First-principles data

Within r2SCAN, the (202̄1) surface of EuMg₂As₂ in P3̄m1 is found to have a surface energy σ of 0.79 J m-2.

CaSiO3 in P21/c was studied in r2SCAN, where its atomic volume equals 12.3 Å3/atom. Experimentally, CaSiO3 (P-1) has a volume of 12.18 Å³/atom (diffraction).

The (102) surface of Ba₂MnZn₂As₂O₂ in I4/mmm was studied in r2SCAN, where its electron work function equals 2.32 eV.

Within r2SCAN, Ga15Sn8IrO32 in P1 is found to have a magnetization M of 0.00 μ_B/atom.

Ga₃₆SbN₃₅ in P3m1 was studied in r2SCANh, where its magnetization M equals 0.00 μ_B/atom.

The (010) surface of LaSI in Pbca was studied in r2SCAN, where its ionization potential (IP) equals 6.50 eV.

The (202̄1) surface of KPt₃Ga₂ in P6/mmm was studied in r2SCAN, where its electron work function equals 3.75 eV.

Within r2SCAN+D4, Sb₂AsSe₂ in R3̄m is found to have a density ρ of 6.19 g cm⁻³, an energy relative to competing phases of 126 meV atom⁻¹ and a DOS(E_F) of 0.61 per eV per atom.